Calculations on Mo2IrNi in Pmmm, #47 with DFT (PBEsol) yield a density of states N(E) averaged over approximately EF ± 0.2 eV of 0.755 states/eV per atom, an average electron speed at the Fermi level of 3.767 10⁵ m/s, a polycrystalline shear modulus in the Voigt-Reuss-Hill approximation of 141.9 GPa, an aggregate Young's modulus Y (VRH) of 367.4 GPa, a Drude ħω_p (rms average over x, y and z) of 5.623 eV and a ρ0λ averaged over transport directions of 8.536 10⁻¹⁶ Ω m².

Calculations on CeTaSbO in P4/nmm with PBEsol+U yield a density of states N(E) averaged over approximately EF ± 0.2 eV of 1.691 states/eV per atom, a spin polarization P close to the Fermi level of 87.50 % and a largest on-site spin moment of 0.623 μB.

With r2SCAN meta-GGA, we obtain for GeSiC in P3m1, #156 (at 6 GPa) a density of states N(E) averaged over approximately EF ± 0.2 eV of 0.175 states/eV per atom, a Drude ħω_p (rms average over x, y and z) of 4.462 eV, a free-carrier plasma energy in the ab plane of 4.731 eV, a c-axis Drude plasma frequency of 3.868 eV, a ρ0λ averaged over transport directions of 19.74 10⁻¹⁶ Ω m² and a resistivity–mean free path product in the basal plane of 18.28 10⁻¹⁶ Ω m².

Calculations on Ni2Cu2Al in I4/mmm, #139 with WC yield a density of states N(E) averaged over approximately EF ± 0.2 eV of 0.432 states/eV per atom.

With DFT (PBEsol), we obtain for B2 ZnY in Pm-3m, #221 a density of states N(E) averaged over approximately EF ± 0.2 eV of 1.160 states/eV per atom, an average electron speed at the Fermi level of 2.861 10⁵ m/s, a polycrystalline shear modulus in the Voigt-Reuss-Hill approximation of 34.41 GPa, an aggregate Young's modulus Y (VRH) of 87.91 GPa, a second-order elastic constant C11 of 94.87 GPa and a second-order elastic constant C12 of 51.28 GPa. Measurements on it find a C11 of 99.7 GPa (single crystal, single-crystal measurement) and a C12 of 46.5 GPa (single crystal, single-crystal measurement).

With LDA (VWN), we obtain for HfTaCd in P4/nmm, #129 a density of states N(E) averaged over approximately EF ± 0.2 eV of 0.710 states/eV per atom.

With DFT (PBEsol), we obtain for Mo4ZnGaC2 in P-6m2, #187 a density of states N(E) averaged over approximately EF ± 0.2 eV of 0.523 states/eV per atom, a polycrystalline shear modulus in the Voigt-Reuss-Hill approximation of 112.5 GPa, an aggregate Young's modulus Y (VRH) of 285.4 GPa, a second-order elastic constant C11 of 342.4 GPa, a second-order elastic constant C12 of 97.21 GPa and a second-order elastic constant C13 of 165.8 GPa.

Calculations on CuAuAgIn in I-4m2 (on the lattice of PdAuAgIn) with r2SCAN meta-GGA yield a density of states N(E) averaged over approximately EF ± 0.2 eV of 0.276 states/eV per atom and an average electron speed at the Fermi level of 13.29 10⁵ m/s.

With SOGGA, we obtain for Z phase (NbCrN) (+1.5% shear, axes [100] and [001]) a density of states N(E) averaged over approximately EF ± 0.2 eV of 0.371 states/eV per atom, an energy difference ΔE with respect to the unstrained lattice of 1.013 meV atom⁻¹ and a shear stress of 1.969 GPa.

Calculations on TiNbMoAl in P4mm, #99 with r2SCAN meta-GGA yield a density of states N(E) averaged over approximately EF ± 0.2 eV of 0.467 states/eV per atom, an average electron speed at the Fermi level of 2.952 10⁵ m/s, a Drude ħω_p (rms average over x, y and z) of 2.870 eV, a free-carrier plasma energy in the ab plane of 2.953 eV, a c-axis Drude plasma frequency of 2.696 eV and a ρ0λ averaged over transport directions of 25.69 10⁻¹⁶ Ω m².

Calculations on Nb2CN in Cmc21 with MS2 yield a density of states N(E) averaged over approximately EF ± 0.2 eV of 0.532 states/eV per atom.

Calculations on InMnSn in P4/nmm, #129 with HSE06 hybrid DFT yield a density of states N(E) averaged over approximately EF ± 0.2 eV of 0.298 states/eV per atom and a largest on-site spin moment of 4.411 μB.